PBEsol+SOC run on hcp Ta in #194 finished: density of states within about 0.2 eV of the Fermi energy = 1.290 states/eV per atom, avg. Fermi velocity vF = 4.670 10⁵ m/s
PBEsol run on Pd2Ni2AuIn5 in #6, -2% biaxial strain parallel to (001) finished: average in-plane normal stress (+ tensile, − compressive) = -3.030 GPa
PBE run on CdZnS2 in #216 finished: heat of formation = -0.71 eV atom⁻¹
GW (G0W0 from PBE) run on BN in #187 finished: computed minimum direct band gap = 6.103 eV [lab value: BN (hexagonal (layered), P63/mmc): smallest direct gap 6.42 eV (film, 300 K, photocurrent excitation spectroscopy)]
HSE06@PBE run on GeSiO4 in C2221 finished: computed bandgap energy = 6.14 eV
PBE+D3(BJ) run on ScSbSeTe2 in #160, -1% biaxial strain parallel to (0001) finished: cell volume per atom = 27.4 Å³/atom
LDA run on Ga6Te3Se2S, freestanding sheet, ε_biax = +3% in plane (remark: doubtful) finished: EA = 4.65 eV
r²SCAN run on HfNiSi in #216, external pressure of 16 GPa finished: cell volume per atom = 14.6 Å³/atom